Calculated properties

rhombohedral Ba₂BiTaO₆ in R-3, substitutional Rb impurity at the Ba site, 1-in-6 replacement by M06-SX => calculated largest Eg near the Fermi energy 3.201 eV, calculated E_gap (HOMO-LUMO) 0.735 eV, maximum spin magnetic moment on a single atom 0.188 μ_B; vs observed: Ba2BiTaO6 (R-3): band gap = 3.2 eV (film, 40 nm, optical absorption)
Ca3V2O8 in C2/m, Au substituting for V, 1 in 8 by hybrid DFT (HSE06) => calculated largest Eg near the Fermi energy 2.093 eV, calculated E_gap (HOMO-LUMO) 1.803 eV, net spin magnetic moment per cell 2 μ_B, maximum spin magnetic moment on a single atom 0.683 μ_B; vs observed: undoped Ca3V2O8 (R3c): optical gap = 3.5 eV (fundamental absorption boundary, optical absorption)
monoclinic In₄Al₄P₃As₅ in Cm, neutral P-on-As antisite defect (site 2 of 5), supercell size: 32 atoms by r²SCAN+D3(BJ) => calculated largest Eg near the Fermi energy 1.395 eV, calculated E_gap (HOMO-LUMO) 1.395 eV
orthorhombic Y₃ScO₆ in Cmc2₁ by hybrid DFT (HSE06) => calculated largest Eg near the Fermi energy 5.405 eV, calculated E_gap (HOMO-LUMO) 5.405 eV
Gd3AlO6 in Cmc21 by PBE0 => calculated largest Eg near the Fermi energy 6.407 eV, calculated E_gap (HOMO-LUMO) 6.407 eV, maximum spin magnetic moment on a single atom 6.929 μ_B
chalcopyrite zinc silicon arsenide in I-42d by HSE12 => calculated largest Eg near the Fermi energy 1.984 eV, calculated E_gap (HOMO-LUMO) 1.984 eV; vs observed: band gap = 1.7 eV (chalcopyrite, 298 K)
cubic PtSbAs in P2₁3, neutral Sb-on-As antisite defect, supercell size: 48 atoms by HISS => calculated largest Eg near the Fermi energy 0.532 eV, calculated E_gap (HOMO-LUMO) 0.532 eV
tetragonal GdTl₉Te₆ in I4/m, substitutional Hg impurity at the Tl site (9-fold site), 1-in-18 replacement by HSEsol => calculated largest Eg near the Fermi energy 0.474 eV, net spin magnetic moment per cell 13 μ_B, maximum spin magnetic moment on a single atom 7.081 μ_B